| compound | symmetry | system | method | remark | result | experiment |
|---|---|---|---|---|---|---|
| Mg3P2 (magnesium phosphide) | P-3m1, No. 164 | (0001) plane strained biaxially by +0.5% | PBEsol | - | static k value 21 | - |
| WO3 | Cmcm | - | r2SCAN | - | computed Eg 1.7 eV | WO3 (phase not stated): band gap 2.8 eV (indirect, approximate) |
| NaAuC2N2 | R-3, No. 148 | (0001) plane strained biaxially by -0.5% | HSE06@PBE | - | computed Eg 2.0 eV | - |
| NaLaHf2Te6 | Amm2 | - | PBE | - | density 5.888 g cm⁻³; mean nearest-neighbour distance 2.887 Å; unit-cell parameter a 11.18 Å; unit cell dimension b 7.805 Å; c 8.302 Å; average of the 2 shortest interatomic distances from the Te site 2.846 Å | - |
| ScInAl2N4 | P2/m, No. 10 | - | PBEsol | without LO-TO splitting | maximum zone-center phonon frequency (no LO-TO splitting) 657 1/cm | - |
| CaHgOS | P6_3mc, No. 186 | - | HSE06@PBE | - | computed Eg 1.8 eV | - |
| SrCaTiSnO6 | Pmmm, No. 47 | - | PW91 | doubtful | electron effective mass 1.88 mₑ | - |
| Be | P63/mmc | - | LDA | - | D(E) averaged from about 0.2 eV below to about 0.2 eV above EF 0.058 states/eV per atom; intraband plasma frequency ωp (isotropic average) 5.652 eV; in-plane Drude plasma frequency 6.046 eV; free-carrier plasma energy in the c direction 4.766 eV; directionally averaged resistivity–mean free path product 19.29 10⁻¹⁶ Ω m²; basal-plane ρλ 17.23 10⁻¹⁶ Ω m² | - |
| GaScO3 | C2/m, No. 12 | - | PBEsol | - | mean atomic volume 11 Å3/atom | - |
| Bi2Te2Se | - | two-dimensional structure, in-plane strain: +2.4%, biaxial | PBE+D3 | without LO-TO splitting | maximum zone-center phonon frequency (no LO-TO splitting) 146 1/cm | - |
| TiWMoAl | F-43m, No. 216 | - | PBE | - | D(E) averaged from about 0.2 eV below to about 0.2 eV above EF 1.069 states/eV per atom; mean carrier speed at the Fermi energy 2.408 10⁵ m/s; Hill-averaged shear modulus GH 40.83 GPa; Hill Young's modulus EH 114.4 GPa; elastic stiffness c11 205.2 GPa; elastic stiffness c12 186.3 GPa | - |
| Hf2NbTi5Si8 | Pmm2, No. 25 | - | PBEsol | - | ΔEf -0.6 eV atom⁻¹ | - |
| WMoS4 | - | two-dimensional structure | vdW-DF-cx | - | ionization potential 5.9 eV | - |
| SrTaRu2Si2 | P4mm, No. 99 | - | PBE | - | ΔEf -0.3 eV atom⁻¹ | - |
| CoPtPdNi | Pm, No. 6 | - | EAM (force field) | - | Hill-averaged shear modulus GH 59.81 GPa; Hill Young's modulus EH 163.8 GPa | - |
| GeSiN2O | Cc, No. 9 | - | PBE | doubtful | orientationally averaged effective hole mass (harmonic average) 5.601 mₑ | - |
| LiSbO2 | Pmma, No. 51 | (001) plane strained biaxially by +2% | LDA | doubtful: it relaxed to a cell whose proportions differ from the given one's by over 8% | energy relative to the unstrained structure 6.223 meV atom⁻¹; average in-plane stress (tensile positive) 3.904 GPa | - |
| ScNbSi2 | Pmc21 | -0.5% biaxial strain in the (001) plane | PET-OMat-S (machine-learned potential) | - | mean atomic volume 16 Å3/atom | - |
| V6GaPb | Pm-3 | - | PBE | - | net magnetic moment μ 0.2 μB/atom | - |
| Cd2MnZnTe4 | Cm | - | PBEsol | - | mean atomic volume 32 Å3/atom | - |
| TaVCN | R3m, No. 160 | - | MACE-MPA-0 (machine-learned potential) | - | mean atomic volume 10 Å3/atom | - |
| wurtzite InN | P63mc | - | r2SCAN | - | mean atomic volume 16 Å3/atom | volume 15.39 Å³/atom (diffraction) |
| Li4SiGeO6 | Cm, No. 8 | ε_[001] = +1.2%, uniaxial | PBEsol | - | orientationally averaged effective hole mass (harmonic average) 2.740 mₑ; energy relative to the unstrained structure 0.396 meV atom⁻¹; σ_uniaxial (tensile > 0) 1.335 GPa | - |
| InAl3O6 | R3, No. 146 | (11-20) plane strained biaxially by -1.5% | SevenNet-0+D3(BJ) (machine-learned potential) | - | energy relative to the unstrained structure 4.997 meV atom⁻¹; average in-plane stress (tensile positive) -5.732 GPa | - |